Simulation summary

[r2SCAN+U] CsUCl6 in No. 166: V/N = 36.0 Å3/atom
[r2SCAN+rVV10] C16H8Ag2F6N2O4 in No. 15: V/N = 10.7 Å3/atom
[r2SCAN] Sc6Zn5Ge in No. 65: V/N = 18.4 Å3/atom
[r2SCAN] Sc6PtBi2 in No. 189: V/N = 23.5 Å3/atom
[r2SCAN+rVV10] C4H10O6Zn in C2/c: V/N = 8.6 Å3/atom [measured: volume 9.60 Å³/atom (110 K, diffraction)]
[r2SCAN] PtSiSb in No. 61: V/N = 19.5 Å3/atom [measured: volume 18.99 Å³/atom (diffraction)]
[r2SCAN] V2Ni3Ir4 in No. 12: V/N = 12.8 Å3/atom
[r2SCAN] NdNpO4 in No. 166: V/N = 13.5 Å3/atom
[r2SCAN+rVV10] K3OAt in No. 221: V/N = 29.8 Å3/atom
[r2SCAN] ScZrS3 in No. 188: V/N = 22.0 Å3/atom
[r2SCAN] BaRh2Al9 in No. 191: V/N = 19.1 Å3/atom
[r2SCAN+U] Li6CrCl8 in No. 139: V/N = 18.1 Å3/atom
[r2SCAN] TiCu2Au in No. 225: V/N = 13.9 Å3/atom
[r2SCAN] BaYMn2S5 in No. 123: V/N = 22.1 Å3/atom
[r2SCAN+U] TlMnF4·H2O in No. 15: V/N = 12.6 Å3/atom [measured: volume 12.66 Å³/atom (diffraction)]
[r2SCAN] Nb3Ru5B2 in P4/mbm: V/N = 13.3 Å3/atom